Calculated properties

Crystal  Symmetry  System  measured  Theory  Remark  Result
GeSi₆C  P3m1  -  -  GFN1-xTB (tight binding)  without LO-TO splitting  ω_max(Γ) 496 1/cm
Ag₂P₂O₇  C2/m  +1.12% shear deformation between [001] and [010]  -  PBEsol  -  lowest zone-center optical phonon frequency (negative if imaginary) 51.09 1/cm
chalcopyrite copper gallium diselenide  -  +1% biaxial strain parallel to (100)  unstrained CuGaSe2 (I-42d): volume = 21.76 Å³/atom (293 K, diffraction)  HISS  -  mean atomic volume 22.0 Å^3/atom
Cu₂Mg₂Ba  I4/mmm  -0.75% strain applied along the [001] axis  -  PBEsol  -  lowest zone-center optical phonon frequency (negative if imaginary) 95.15 1/cm
TaIn₃S₄  I4̄3m  -  -  r2SCAN  -  mean clamped-ion dielectric constant 7.665; isotropically averaged refractive index n(λ → ∞) 2.768; extraordinary minus ordinary refractive index 0.000
Heusler AlPd₂Zr  -  +3% biaxial strain parallel to (001)  -  WC  -  mean atomic volume 16.6 Å^3/atom
Mg₆SeTe₅  R3  +3% biaxial strain parallel to (101̄0)  -  PBE0  without LO-TO splitting  ω_max(Γ) 267 1/cm
post-perovskite magnesium metagermanate  -  -  MgGeO3 (Pbca): optical gap = 5.68 eV (polycrystal, 295 K, diffuse reflectance)  HSE06  -  calculated band gap 4.71 eV
ZrSn2S4Se2  Cm  -  -  LDA  -  electron effective mass m* 0.63 m_0
Ta3W2Mo  P4/mmm  -  -  PET-OMat-S (machine-learned potential)  without LO-TO splitting  ω_max(Γ) 219 1/cm
Pt2Si  I4/mmm  -1.2% biaxial strain in the (100) plane  unstrained Pt2Si (I4/mmm): volume = 15.49 Å³/atom (diffraction)  PBEsol  -  mean atomic volume 15.2 Å^3/atom
anti-ReO3 copper nitride  -  +3% strain applied along the [111] axis  unstrained Cu3N (Pm-3m): volume = 13.87 Å³/atom (diffraction)  MACE-MPA-0 (machine-learned potential)  -  mean atomic volume 14.0 Å^3/atom